Simulation summary

InGa3Sb4 (Amm2), at 4 GPa / PBE+D3 / calculated bandgap 0.0 eV [observed: Ga0.75In0.25Sb (alloy, F-43m) at ambient pressure: band gap = 0.5 eV (polycrystal, 300 K, electrical and optical)]
Ti2C (Fd-3m) / DFT-PBE / cell length a 8.636 angstrom / ρ_calc 4.444 g/cm^3 / mean nearest-neighbor separation 2.107 angstrom / distance from titanium to the closest atom in its first coordination shell 2.107 angstrom / longest Ti–X distance (X = first-shell neighbor) 2.107 angstrom [observed: a = 8.6 Å (ordered carbon vacancies, 33 at.% C)]
Ga5InN6 (P3m1) / GFN1-xTB (tight binding) / V/N 14 Å³ per atom
alpha-V2O5 (Pmmn), -3.6% biaxial strain in the (001) plane / DFT-r2SCAN / cell length a 3.421 angstrom / unit cell dimension b 11.17 angstrom / c-axis lattice parameter 4.603 angstrom / ρ_calc 3.434 g/cm^3 / mean nearest-neighbor separation 1.683 angstrom / distance from vanadium to the closest atom in its first coordination shell 1.587 angstrom [observed: V2O5 (Pmmn): a = 3.545, b = 11.498, c = 4.345 Å (diffraction, on the paper's own axes); unstrained V2O5 (Pmmn): density = 3.35 g/cm³ (298 K)]